Computed values

LaNaPd$_{10}$ (#191)
functional: SevenNet-l3i5 (machine-learned potential)
ΔH$_f$: -0.3 eV/atom

CuI (P3m1)
functional: PBE+D3(BJ)
cell volume per atom: 25 Å^3/atom
measured: CuI (F-43m): volume 29.08 Å³/atom (diffraction)

Al$_6$As$_2$PSb$_3$ (#156), under biaxial strain of +1.5% in the (0001) plane
functional: PBE0
calculated band gap: 1.7 eV

PtSe$_4$V, two-dimensional crystal, in the ZrPtSe$_4$ lattice
functional: PBEsol
mean nearest-neighbour distance: 2.499 Å
thickness d from the bottommost to the topmost atom: 2.874 Å
mean V-site bond distance (CN = 6): 2.522 Å

ordered PbS$_{0.25}$Se$_{0.75}$ (#123)
functional: LDA
remark: doubtful: it includes the strain energy of another functional's geometry
ΔH$_f$: -0.5 eV/atom

HfSnO4 (Cmmm), +1% biaxial strain in the (001) plane, other dimensions held
functional: HSE06
calculated band gap: 3.9 eV

PY (#194)
functional: PET-MAD-S 1.6 (machine-learned potential)
K$_0$: 66 GPa

GeSc2Te4 (I-4m2)
functional: LDA
cell volume per atom: 27 Å^3/atom

NbN (Fm-3m), on the lattice of HfN
functional: PBEsol
K$_0$: 237 GPa
measured: unstrained NbN (Fm-3m): bulk modulus 348 GPa

Se$_4$TaV (#187), under biaxial strain of -3% in the (0001) plane
functional: LDA
mean density of states in a window of roughly ±0.2 eV centred on E$_F$: 0.899 states/eV per atom
spin polarization ratio near the Fermi energy: -7.15 %
max. atomic spin moment m$_s$: 0.396 μB

Au$_3$F$_6$Li$_2$ (#12)
functional: PBE
lattice parameter a: 6.138 Å
length of lattice vector b: 5.686 Å
c: 9.423 Å
crystal density: 7.339 g/cm^3
mean nearest-neighbour distance: 1.941 Å
β (conventional cell): 98.52 degrees

Al₂CoPtRu₂ (P4mm, no. 99)
functional: SevenNet-0 (machine-learned potential)
ΔH$_f$: -0.5 eV/atom